Simulation summary

Na3VTe4 (space group R3m), at 6 GPa by sX-LDA → mean atomic volume 24 Å³/atom
B2 calcium monotelluride by SCAN → mean atomic volume 30 Å³/atom; vs expt.: CaTe (Fm-3m): volume = 31.93 Å³/atom (diffraction)
tetragonal Zr2Rh (space group I4/mmm) by PBEsol → mean atomic volume 19 Å³/atom
tetragonal TaRu4Al3 (space group P4/mmm) by AM05 → mean atomic volume 14 Å³/atom
monoclinic VPtSe3Te (space group Pm) by rev-vdW-DF2 → mean atomic volume 22 Å³/atom
C10H6Br2AuI4N2 (space group P-1) by rVV10 → mean atomic volume 18 Å³/atom
Ta4VB6 (space group Cmmm) by PET-MAD-S 1.6 (machine-learned potential) → mean atomic volume 10 Å³/atom
cubic tungsten trichloride (space group Pm-3m) by SevenNet-0 (machine-learned potential) → mean atomic volume 30 Å³/atom
trigonal NbRe2S4Se2 (space group P3m1) by r2SCAN+D3(BJ) → mean atomic volume 20 Å³/atom
cubic VCoSi (space group F-43m) by r2SCAN+rVV10 → mean atomic volume 13 Å³/atom; vs expt.: VCoSi (Pnma): volume = 12.23 Å³/atom (293 K, diffraction)
perovskite potassium zinc trifluoride by rSCAN → mean atomic volume 13 Å³/atom; vs expt.: volume = 13.29 Å³/atom (diffraction)
tetragonal CaCuO2 (space group P4/mmm) by rMS-RPBEl → mean atomic volume 12 Å³/atom
V3Pt5 (space group Cmmm) by r2SCAN → mean atomic volume 14 Å³/atom
trigonal AlAsSiS (space group P3m1), (0001) biaxial strain, ε = -1% by PET-OMAD-S+D3(BJ) (machine-learned potential) → mean atomic volume 20 Å³/atom
cubic IrSbTe (space group P213) by r2SCAN → mean atomic volume 22 Å³/atom
monoclinic Sr3MoO6 (space group C2/m), uniaxial strain ε = -0.75% along [010] by HSE06 → mean atomic volume 15 Å³/atom
monoclinic disilver carbonate (space group P21/m), uniaxial strain ε = +0.75% along [100] by PBEsol → mean atomic volume 12 Å³/atom; vs expt.: unstrained Ag2CO3 (P21/m): volume = 12.57 Å³/atom (diffraction)
CsAgAu2Se2 (space group C2/m), -0.8% biaxial strain in the (001) plane by r2SCAN → mean atomic volume 32 Å³/atom
monoclinic CdMnS2 (space group Cm), (100) biaxial strain, ε = +0.5% by MACE-MPA-0 (machine-learned potential) → mean atomic volume 24 Å³/atom
monoclinic KAlSeS (space group C2) by PBEsol → mean atomic volume 28 Å³/atom
triclinic C4H5N3O5 (space group P-1), (001) biaxial strain, ε = -1.2% by rVV10 → mean atomic volume 9 Å³/atom; vs expt.: unstrained C4H5N3O5 (P-1): volume = 9.84 Å³/atom (170 K, diffraction)
hexagonal LuNi3Si2 (space group P6/mmm) by BEEF-vdW → mean atomic volume 14 Å³/atom
Y2ZrCu6 (space group P6/mmm) by r2SCAN → mean atomic volume 17 Å³/atom
trigonal In2Al4As5Bi (space group P3m1), (0001) biaxial strain, ε = -2.25% by PBEsol → mean atomic volume 25 Å³/atom
orthorhombic strontium trisulfide (space group Aea2), (001) biaxial strain, ε = +2.4% by HSE06 → mean atomic volume 26 Å³/atom
triclinic C10H8Br2F2Sb2Pt (space group P-1), (100) biaxial strain, ε = -1% by rVV10 → mean atomic volume 13 Å³/atom
rhombohedral GeAs2Te4 (space group R-3m), ordered, space group R-3m, 40% unlike pairs by rev-vdW-DF2 → mean atomic volume 28 Å³/atom
V2RuPt3Si4 (space group P-4m2), at 15 GPa by PET-OMat-S (machine-learned potential) → mean atomic volume 14 Å³/atom
tetragonal Sr4PbSe5 (space group I4/mmm) by r2SCAN → mean atomic volume 31 Å³/atom
hexagonal neptunium(III) chloride (space group P63/m), uniaxial strain ε = +0.5% along [0001] by AM05+U → mean atomic volume 26 Å³/atom; vs expt.: unstrained NpCl3 (P63/m): volume = 25.36 Å³/atom (diffraction)
hexagonal Ni3In2Bi (space group P6/mmm), ordered, space group P6/mmm, 33% unlike pairs by r2SCAN → mean atomic volume 18 Å³/atom
T′-La-438, at p = 4 GPa by PBEsol → mean atomic volume 13 Å³/atom; vs expt.: La4Ni3O8 (I4/mmm) at ambient pressure: volume = 13.72 Å³/atom (diffraction)